Simulation summary

formula  space group  case  theory  remark  result  lab value
ZnGa2GeN4  I-42m  temperature: 300, grain: 20  Boltzmann equation in r2SCAN  -  mean lattice thermal conductivity at 300 K by the Boltzmann equation in r2SCAN 88.61 W/(m K); lattice thermal conductivity in its worst direction at 300 K by the Boltzmann equation in r2SCAN 86.92 W/(m K); ratio of the best direction's lattice thermal conductivity to the worst's at 300 K by the Boltzmann equation in r2SCAN 1.06; mean width of the phonons, as a share of their frequency, at 300 K by the Boltzmann equation in r2SCAN 0.39 %; share of the lattice thermal conductivity that is tunnelling between modes at 300 K by the Boltzmann equation in r2SCAN 0.20 %; mean lattice thermal conductivity in r2SCAN at 300 K in grains of 20 nm 11.1 W/(m K)  -
La2Bi2Th5O10  I4/mmm  temperature: 300  Boltzmann equation in r2SCAN  -  mean lattice thermal conductivity at 300 K by the Boltzmann equation in r2SCAN 6.16 W/(m K); mean width of the phonons, as a share of their frequency, in r2SCAN at 300 K 2.0 %; share of the lattice thermal conductivity that is tunnelling between modes at 300 K by the Boltzmann equation in r2SCAN 4.37 %  -
tetragonal Ta$_2$BeSiO$_8$  I$\bar{4}$m2  temperature: 300  Boltzmann equation in r2SCAN  -  mean lattice thermal conductivity at 300 K by the Boltzmann equation in r2SCAN 13.83 W/(m K); lattice thermal conductivity in its worst direction at 300 K by the Boltzmann equation in r2SCAN 12.74 W/(m K); ratio of the best direction's lattice thermal conductivity to the worst's at 300 K by the Boltzmann equation in r2SCAN 1.13; mean width of the phonons, as a share of their frequency, at 300 K by the Boltzmann equation in r2SCAN 1.40 %; share of the lattice thermal conductivity that is tunnelling between modes at 300 K by the Boltzmann equation in r2SCAN 3.07 %  -
LiMoO2  P-1  temperature: 300  Boltzmann equation in r2SCAN  -  mean lattice thermal conductivity at 300 K by the Boltzmann equation in r2SCAN 8.62 W/(m K); lattice thermal conductivity in its worst direction at 300 K by the Boltzmann equation in r2SCAN 4.06 W/(m K); ratio of the best direction's lattice thermal conductivity to the worst's at 300 K by the Boltzmann equation in r2SCAN 2.96; mean width of the phonons, as a share of their frequency, at 300 K by the Boltzmann equation in r2SCAN 2.86 %; share of the lattice thermal conductivity that is tunnelling between modes at 300 K by the Boltzmann equation in r2SCAN 6.64 %  -
Sr2HgGe  Fm-3m  temperature: 300  Boltzmann equation in r2SCAN  -  mean lattice thermal conductivity at 300 K by the Boltzmann equation in r2SCAN 0.94 W/(m K); lattice thermal conductivity in its worst direction at 300 K by the Boltzmann equation in r2SCAN 0.94 W/(m K); ratio of the best direction's lattice thermal conductivity to the worst's at 300 K by the Boltzmann equation in r2SCAN 1.00; mean width of the phonons, as a share of their frequency, in r2SCAN at 300 K 5.7 %; share of the lattice thermal conductivity that is tunnelling between modes at 300 K by the Boltzmann equation in r2SCAN 13.27 %  -
tetragonal CdMg$_2$As$_2$  I4$_1$/acd  temperature: 300  Boltzmann equation in r2SCAN  -  mean lattice thermal conductivity at 300 K by the Boltzmann equation in r2SCAN 1.07 W/(m K); lattice thermal conductivity in its worst direction at 300 K by the Boltzmann equation in r2SCAN 0.97 W/(m K); ratio of the best direction's lattice thermal conductivity to the worst's at 300 K by the Boltzmann equation in r2SCAN 1.15; mean width of the phonons, as a share of their frequency, in r2SCAN at 300 K 2.9 %; share of the lattice thermal conductivity that is tunnelling between modes in r2SCAN at 300 K 25 %  -
trigonal tantalum carbosulfide (Ta$_2$CS$_2$)  P3m1  temperature: 300  Boltzmann equation in r2SCAN+rVV10  without scattering by electrons; metallic, and in good metals electrons carry most of the heat; the lattice part leaves out scattering by electrons, so may be too high  mean lattice thermal conductivity at 300 K by the Boltzmann equation in r2SCAN 39.26 W/(m K)  -
TmYO2Cl2  P3m1  temperature: 300  Boltzmann equation in r2SCAN+D4  -  mean lattice thermal conductivity at 300 K by the Boltzmann equation in r2SCAN 12.24 W/(m K); lattice thermal conductivity in its worst direction at 300 K by the Boltzmann equation in r2SCAN 0.79 W/(m K); ratio of the lattice thermal conductivity in r2SCAN with dispersion forces at 300 K in the best direction to that in the worst 22.6; mean width of the phonons, as a share of their frequency, in r2SCAN with dispersion forces at 300 K 1.1 %; share of the lattice thermal conductivity that is tunnelling between modes at 300 K by the Boltzmann equation in r2SCAN 1.00 %  -
trigonal Os$_2$SrO$_6$  P$\bar{3}$1m  temperature: 300, grain: 50  Boltzmann equation in r2SCAN  without scattering by spins  mean lattice thermal conductivity at 300 K by the Boltzmann equation in r2SCAN 6.22 W/(m K); lattice thermal conductivity in its worst direction at 300 K by the Boltzmann equation in r2SCAN 3.33 W/(m K); ratio of the best direction's lattice thermal conductivity to the worst's at 300 K by the Boltzmann equation in r2SCAN 2.30; mean lattice thermal conductivity in r2SCAN at 300 K in grains of 50 nm 3.7 W/(m K)  -
Al3Si9O3N13  P63/m  temperature: 300, grain: 20  Boltzmann equation in r2SCAN  -  mean lattice thermal conductivity at 300 K by the Boltzmann equation in r2SCAN 67.33 W/(m K); lattice thermal conductivity in its worst direction at 300 K by the Boltzmann equation in r2SCAN 32.06 W/(m K); ratio of the best direction's lattice thermal conductivity to the worst's at 300 K by the Boltzmann equation in r2SCAN 4.30; mean width of the phonons, as a share of their frequency, at 300 K by the Boltzmann equation in r2SCAN 0.27 %; share of the lattice thermal conductivity that is tunnelling between modes at 300 K by the Boltzmann equation in r2SCAN 3.02 %; mean lattice thermal conductivity in r2SCAN at 300 K in grains of 20 nm 15.5 W/(m K)  -
orthorhombic GaHg$_3$CuTe$_5$  C222$_1$  temperature: 300  Boltzmann equation in r2SCAN+rVV10  without scattering by electrons  mean lattice thermal conductivity at 300 K by the Boltzmann equation in r2SCAN 0.65 W/(m K); lattice thermal conductivity in its worst direction at 300 K by the Boltzmann equation in r2SCAN 0.39 W/(m K); ratio of the best direction's lattice thermal conductivity to the worst's at 300 K by the Boltzmann equation in r2SCAN 2.12  -
monoclinic SnPd$_3$O$_8$  P2$_1$/c  temperature: 300  Boltzmann equation in r2SCAN  -  mean lattice thermal conductivity at 300 K by the Boltzmann equation in r2SCAN 30.52 W/(m K); lattice thermal conductivity in its worst direction at 300 K by the Boltzmann equation in r2SCAN 26.94 W/(m K); ratio of the best direction's lattice thermal conductivity to the worst's at 300 K by the Boltzmann equation in r2SCAN 1.38; mean width of the phonons, as a share of their frequency, at 300 K by the Boltzmann equation in r2SCAN 0.50 %; share of the lattice thermal conductivity that is tunnelling between modes at 300 K by the Boltzmann equation in r2SCAN 1.19 %  -
Ba3SiTe5  Pnma  temperature: 300  Boltzmann equation in r2SCAN+rVV10  -  mean lattice thermal conductivity at 300 K by the Boltzmann equation in r2SCAN 0.39 W/(m K); lattice thermal conductivity in its worst direction at 300 K by the Boltzmann equation in r2SCAN 0.37 W/(m K); ratio of the best direction's lattice thermal conductivity to the worst's at 300 K by the Boltzmann equation in r2SCAN 1.06; mean width of the phonons, as a share of their frequency, in r2SCAN with dispersion forces at 300 K 4.2 %; share of the lattice thermal conductivity that is tunnelling between modes in r2SCAN with dispersion forces at 300 K 40 %  -
Ca7Sn2Bi2  R-3m  temperature: 300  Boltzmann equation in r2SCAN  -  mean lattice thermal conductivity at 300 K by the Boltzmann equation in r2SCAN 1.63 W/(m K); lattice thermal conductivity in its worst direction at 300 K by the Boltzmann equation in r2SCAN 1.32 W/(m K); ratio of the best direction's lattice thermal conductivity to the worst's at 300 K by the Boltzmann equation in r2SCAN 1.36; mean width of the phonons, as a share of their frequency, at 300 K by the Boltzmann equation in r2SCAN 2.52 %; share of the lattice thermal conductivity that is tunnelling between modes at 300 K by the Boltzmann equation in r2SCAN 12.02 %  -
tetragonal Zn$_4$Cd$_3$HgMg$_4$As$_8$  I4$_1$  temperature: 300  Boltzmann equation in r2SCAN  -  mean lattice thermal conductivity at 300 K by the Boltzmann equation in r2SCAN 0.48 W/(m K); lattice thermal conductivity in its worst direction at 300 K by the Boltzmann equation in r2SCAN 0.42 W/(m K); ratio of the best direction's lattice thermal conductivity to the worst's at 300 K by the Boltzmann equation in r2SCAN 1.20; mean width of the phonons, as a share of their frequency, in r2SCAN at 300 K 5.4 %; share of the lattice thermal conductivity that is tunnelling between modes in r2SCAN at 300 K 62 %  -
La$_3$Sc$_2$Ga$_3$O$_{12}$ garnet  -  temperature: 300  Boltzmann equation in r2SCAN  -  mean lattice thermal conductivity at 300 K by the Boltzmann equation in r2SCAN 6.78 W/(m K); lattice thermal conductivity in r2SCAN at 300 K in the worst direction 6.80 W/(m K); ratio of the best direction's lattice thermal conductivity to the worst's at 300 K by the Boltzmann equation in r2SCAN 1.00; mean width of the phonons, as a share of their frequency, at 300 K by the Boltzmann equation in r2SCAN 1.49 %; share of the lattice thermal conductivity that is tunnelling between modes at 300 K by the Boltzmann equation in r2SCAN 11.39 %  -
aragonite-type lanthanum orthoborate  -  temperature: 300  Boltzmann equation in r2SCAN  -  mean lattice thermal conductivity at 300 K by the Boltzmann equation in r2SCAN 4.18 W/(m K); lattice thermal conductivity in r2SCAN at 300 K in the worst direction 4.00 W/(m K); ratio of the best direction's lattice thermal conductivity to the worst's at 300 K by the Boltzmann equation in r2SCAN 1.08; mean width of the phonons, as a share of their frequency, at 300 K by the Boltzmann equation in r2SCAN 2.20 %; share of the lattice thermal conductivity that is tunnelling between modes at 300 K by the Boltzmann equation in r2SCAN 7.00 %  -
rhombohedral Nb$_3$Ta$_5$O$_{12}$  R3  temperature: 300, grain: 50  Boltzmann equation in r2SCAN  -  mean lattice thermal conductivity at 300 K by the Boltzmann equation in r2SCAN 12.96 W/(m K); lattice thermal conductivity in its worst direction at 300 K by the Boltzmann equation in r2SCAN 12.25 W/(m K); ratio of the best direction's lattice thermal conductivity to the worst's at 300 K by the Boltzmann equation in r2SCAN 1.17; mean width of the phonons, as a share of their frequency, at 300 K by the Boltzmann equation in r2SCAN 0.78 %; share of the lattice thermal conductivity that is tunnelling between modes at 300 K by the Boltzmann equation in r2SCAN 1.28 %; mean lattice thermal conductivity in r2SCAN at 300 K in grains of 50 nm 4 W/(m K)  -
monoclinic Al1 N5 P2 Zn1  Cm  temperature: 300, grain: 20  Boltzmann equation in r2SCAN  -  mean lattice thermal conductivity at 300 K by the Boltzmann equation in r2SCAN 26.34 W/(m K); lattice thermal conductivity in its worst direction at 300 K by the Boltzmann equation in r2SCAN 13.98 W/(m K); ratio of the best direction's lattice thermal conductivity to the worst's at 300 K by the Boltzmann equation in r2SCAN 3.46; mean width of the phonons, as a share of their frequency, at 300 K by the Boltzmann equation in r2SCAN 1.05 %; share of the lattice thermal conductivity that is tunnelling between modes at 300 K by the Boltzmann equation in r2SCAN 0.65 %; mean lattice thermal conductivity in r2SCAN at 300 K in grains of 20 nm 9 W/(m K)  -
trigonal MoW$_3$Hg$_2$Se$_8$  P$\bar{3}$m1  temperature: 300  Boltzmann equation in r2SCAN+rVV10  -  mean lattice thermal conductivity at 300 K by the Boltzmann equation in r2SCAN 7.56 W/(m K); lattice thermal conductivity in its worst direction at 300 K by the Boltzmann equation in r2SCAN 0.20 W/(m K); ratio of the best direction's lattice thermal conductivity to the worst's at 300 K by the Boltzmann equation in r2SCAN 56.97; mean width of the phonons, as a share of their frequency, at 300 K by the Boltzmann equation in r2SCAN 4.80 %; share of the lattice thermal conductivity that is tunnelling between modes at 300 K by the Boltzmann equation in r2SCAN 3.00 %  -
Ga3Al5O12  R3  temperature: 300  Boltzmann equation in r2SCAN  -  mean lattice thermal conductivity at 300 K by the Boltzmann equation in r2SCAN 13.89 W/(m K); lattice thermal conductivity in r2SCAN at 300 K in the worst direction 12.9 W/(m K); ratio of the best direction's lattice thermal conductivity to the worst's at 300 K by the Boltzmann equation in r2SCAN 1.23; mean width of the phonons, as a share of their frequency, at 300 K by the Boltzmann equation in r2SCAN 1.15 %; share of the lattice thermal conductivity that is tunnelling between modes at 300 K by the Boltzmann equation in r2SCAN 5.28 %  -
monoclinic SnSc$_2$S$_5$  C2/m  temperature: 300  Boltzmann equation in r2SCAN  -  mean lattice thermal conductivity at 300 K by the Boltzmann equation in r2SCAN 4.94 W/(m K); lattice thermal conductivity in r2SCAN at 300 K in the worst direction 2.05 W/(m K); ratio of the lattice thermal conductivity in r2SCAN at 300 K in the best direction to that in the worst 4.2; mean width of the phonons, as a share of their frequency, in r2SCAN at 300 K 2.0 %; share of the lattice thermal conductivity that is tunnelling between modes at 300 K by the Boltzmann equation in r2SCAN 3.65 %  -
monoclinic ZnCd$_2$MgSb$_4$  Pc  temperature: 300  Boltzmann equation in r2SCAN  -  mean lattice thermal conductivity at 300 K by the Boltzmann equation in r2SCAN 1.21 W/(m K); lattice thermal conductivity in its worst direction at 300 K by the Boltzmann equation in r2SCAN 1.08 W/(m K); ratio of the best direction's lattice thermal conductivity to the worst's at 300 K by the Boltzmann equation in r2SCAN 1.28; mean width of the phonons, as a share of their frequency, at 300 K by the Boltzmann equation in r2SCAN 4.20 %; share of the lattice thermal conductivity that is tunnelling between modes at 300 K by the Boltzmann equation in r2SCAN 10.43 %  -
orthorhombic GaHg$_2$CuTe$_4$  Pmn2$_1$  temperature: 300  Boltzmann equation in r2SCAN+rVV10  -  mean lattice thermal conductivity at 300 K by the Boltzmann equation in r2SCAN 1.04 W/(m K); lattice thermal conductivity in its worst direction at 300 K by the Boltzmann equation in r2SCAN 0.81 W/(m K); ratio of the best direction's lattice thermal conductivity to the worst's at 300 K by the Boltzmann equation in r2SCAN 1.59; mean width of the phonons, as a share of their frequency, in r2SCAN with dispersion forces at 300 K 4.4 %; share of the lattice thermal conductivity that is tunnelling between modes at 300 K by the Boltzmann equation in r2SCAN 8.47 %  -
orthorhombic lead aluminate (PbAl$_2$O$_4$)  Ama2  temperature: 300  Boltzmann equation in r2SCAN  -  mean lattice thermal conductivity at 300 K by the Boltzmann equation in r2SCAN 2.25 W/(m K); lattice thermal conductivity in its worst direction at 300 K by the Boltzmann equation in r2SCAN 1.91 W/(m K); ratio of the best direction's lattice thermal conductivity to the worst's at 300 K by the Boltzmann equation in r2SCAN 1.50; mean width of the phonons, as a share of their frequency, in r2SCAN at 300 K 2.8 %; share of the lattice thermal conductivity that is tunnelling between modes at 300 K by the Boltzmann equation in r2SCAN 16.36 %  -
AgZn2AuO4  C2/m  temperature: 300  Boltzmann equation in r2SCAN  -  mean lattice thermal conductivity at 300 K by the Boltzmann equation in r2SCAN 15.60 W/(m K); lattice thermal conductivity in r2SCAN at 300 K in the worst direction 8.61 W/(m K); ratio of the lattice thermal conductivity in r2SCAN at 300 K in the best direction to that in the worst 3.1; mean width of the phonons, as a share of their frequency, in r2SCAN at 300 K 1.2 %; share of the lattice thermal conductivity that is tunnelling between modes at 300 K by the Boltzmann equation in r2SCAN 0.99 %  -
B4 magnesium monosulfide  -  temperature: 300  Boltzmann equation in r2SCAN  -  mean lattice thermal conductivity at 300 K by the Boltzmann equation in r2SCAN 40.67 W/(m K); lattice thermal conductivity in r2SCAN at 300 K in the worst direction 39.9 W/(m K); ratio of the best direction's lattice thermal conductivity to the worst's at 300 K by the Boltzmann equation in r2SCAN 1.06; mean width of the phonons, as a share of their frequency, at 300 K by the Boltzmann equation in r2SCAN 0.63 %; share of the lattice thermal conductivity that is tunnelling between modes at 300 K by the Boltzmann equation in r2SCAN 0.18 %  -
hexagonal ZnMg$_2$N$_2$  P6$_3$/mmc  temperature: 300, grain: 20  Boltzmann equation in r2SCAN  -  mean lattice thermal conductivity at 300 K by the Boltzmann equation in r2SCAN 14.96 W/(m K); lattice thermal conductivity in its worst direction at 300 K by the Boltzmann equation in r2SCAN 11.31 W/(m K); ratio of the best direction's lattice thermal conductivity to the worst's at 300 K by the Boltzmann equation in r2SCAN 1.48; mean width of the phonons, as a share of their frequency, at 300 K by the Boltzmann equation in r2SCAN 1.34 %; share of the lattice thermal conductivity that is tunnelling between modes at 300 K by the Boltzmann equation in r2SCAN 1.46 %; mean lattice thermal conductivity in r2SCAN at 300 K in grains of 20 nm 6 W/(m K)  -
tetragonal manganese germanium nitride (MnGeN$_2$)  I$\bar{4}$2d  temperature: 300  Boltzmann equation in r2SCAN  without scattering by spins  mean lattice thermal conductivity at 300 K by the Boltzmann equation in r2SCAN 54.39 W/(m K); lattice thermal conductivity in r2SCAN at 300 K in the worst direction 49.2 W/(m K); ratio of the best direction's lattice thermal conductivity to the worst's at 300 K by the Boltzmann equation in r2SCAN 1.32  -
AuSiAs  R3m  temperature: 300  Boltzmann equation in r2SCAN  -  mean lattice thermal conductivity at 300 K by the Boltzmann equation in r2SCAN 13.41 W/(m K); lattice thermal conductivity in r2SCAN at 300 K in the worst direction 11.38 W/(m K); ratio of the lattice thermal conductivity in r2SCAN at 300 K in the best direction to that in the worst 1.5; mean width of the phonons, as a share of their frequency, in r2SCAN at 300 K 1.4 %; share of the lattice thermal conductivity that is tunnelling between modes at 300 K by the Boltzmann equation in r2SCAN 0.19 %  -
cubic AcAs  Fm$\bar{3}$m  temperature: 300  Boltzmann equation in r2SCAN  -  mean lattice thermal conductivity at 300 K by the Boltzmann equation in r2SCAN 10.05 W/(m K); lattice thermal conductivity in its worst direction at 300 K by the Boltzmann equation in r2SCAN 10.05 W/(m K); ratio of the best direction's lattice thermal conductivity to the worst's at 300 K by the Boltzmann equation in r2SCAN 1.00; mean width of the phonons, as a share of their frequency, at 300 K by the Boltzmann equation in r2SCAN 0.80 %; share of the lattice thermal conductivity that is tunnelling between modes at 300 K by the Boltzmann equation in r2SCAN 0.00 %  -
zircon-type yttrium(III) phosphate  -  temperature: 300, grain: 20  Boltzmann equation in r2SCAN  -  mean lattice thermal conductivity at 300 K by the Boltzmann equation in r2SCAN 17.28 W/(m K); lattice thermal conductivity in its worst direction at 300 K by the Boltzmann equation in r2SCAN 14.67 W/(m K); ratio of the best direction's lattice thermal conductivity to the worst's at 300 K by the Boltzmann equation in r2SCAN 1.53; mean width of the phonons, as a share of their frequency, at 300 K by the Boltzmann equation in r2SCAN 0.90 %; share of the lattice thermal conductivity that is tunnelling between modes at 300 K by the Boltzmann equation in r2SCAN 2.04 %; mean lattice thermal conductivity in r2SCAN at 300 K in grains of 20 nm 6.1 W/(m K)  thermal conductivity = 12.02 W/(m K) (polycrystal, 98% dense, 293 K, from thermal diffusivity and specific heat)